Computed values

Compound, Space group, Theory, Result, lab value
Ti5CrIr4, P4/mmm, r²SCAN, d(log moment)/d(log volume) 7.86; bulk modulus 209 GPa, -
SrCa3Au2, Pmc21, r²SCAN, plasma frequency 2.72 eV; square root of the mean-square Fermi velocity 3.44 ×10⁵ m/s; ρ·λ 24.6 ×10⁻¹⁶ Ω m²; minimum plasma energy ħω_p 2.50 eV; max. plasma freq. 3.06 eV; resistivity–mean free path product along the best axis 21.2 ×10⁻¹⁶ Ω m², -
Ca3Y2UAs6, C2/m, r2SCAN+rVV10, average atomic basin volume of calcium from Bader analysis 14.1 Å3; average atomic basin volume of yttrium from Bader analysis 15.6 Å3; average atomic basin volume of uranium from Bader analysis 20.0 Å3; average atomic basin volume of arsenic from Bader analysis 34.6 Å3, -
β-RuP4, P-1, GW (G0W0@r2SCAN), calculated E_g^dir 1.81 eV; quasiparticle weight at the valence band maximum 0.77; Z factor at the conduction band edge 0.77; calculated E_gap with SO coupling 1.63 eV; calculated lowest direct energy gap with spin–orbit effects 1.81 eV, "band gap = 0.64 eV (h, triclinic, powder, 400 to 550 K, thermal gap, twice the resistivity activation energy, resistivity vs temperature)"
Au2Ba3Sn4, C2/m, r²SCAN, ρ × λ (worst axis) 98.9 ×10⁻¹⁶ Ω m², -
Ba3Ca4Sr2, C2/m, r²SCAN, PDOS(E_F) of barium 5d orbitals per eV per atom of Ba 0.89; PDOS(E_F) of strontium 4d orbitals per eV per atom of Sr 0.77; PDOS(E_F) of calcium 3d orbitals per eV per atom of Ca 0.45, -
FeSnOS, P4/nmm, r²SCAN, density of states at the Fermi energy 0.24 per eV per atom, -
CaIrGe2, Immm, r²SCAN, plasma frequency 3.29 eV; square root of the mean-square Fermi velocity 3.93 ×10⁵ m/s; ρ·λ 19.8 ×10⁻¹⁶ Ω m²; minimum plasma energy ħω_p 1.70 eV; max. plasma freq. 4.49 eV; resistivity–mean free path product along the best axis 12.3 ×10⁻¹⁶ Ω m², -
AsCdFO2, P21/m, r²SCAN, average atomic basin volume of cadmium from Bader analysis 14.8 Å3; average atomic basin volume of arsenic from Bader analysis 17.4 Å3; average atomic basin volume of oxygen from Bader analysis 12.8 Å3; average atomic basin volume of fluorine from Bader analysis 15.5 Å3, -
MgHfZnIn, Pmmm, r²SCAN, density of states at the Fermi energy including spin-orbit interaction 0.32 per eV per atom, -
HfLa2O6Zn, R-3, r²SCAN, atomisation energy per atom including spin-orbit effects 6.54 eV atom⁻¹, -
ordered PbZr0.5Ti0.5O3, Cm, r2SCAN shifted to the HSE06 gap, index of refraction at 12° to the a-axis for a wavelength of 589 nm 2.37; RI at 589 nm (13° from the c axis) 2.45; index of refraction along b at a wavelength of 589 nm 2.49, "PbZr0.5Ti0.5O3 (alloy, P4mm): refractive index = 2.54 (film, ellipsometry at 633 nm)"
RhZn3, Pmmn, r²SCAN, imaginary part of the interband dielectric function at 3 eV 9.7; imaginary part of the interband dielectric function at 5 eV 7.6, -
Nb2PdS4Se2, C2/m, r2SCAN+rVV10, shear modulus of elasticity 24.3 GPa; Young modulus 62.0 GPa; Poisson's ratio σ 0.28; density ρ 5.26 g/cc; bulk modulus 35.4 GPa; universal anisotropy index A^U 4.7, -
AgIn2MgSr, Imm2, r²SCAN, shear modulus of elasticity 18.1 GPa; Young modulus 48.0 GPa; Poisson's ratio σ 0.33; density ρ 5.66 g/cc; bulk modulus 46.0 GPa; universal anisotropy index A^U 0.89, -
GaPtSr2, R3m, r2SCAN+rVV10, incompressibility 27 GPa, -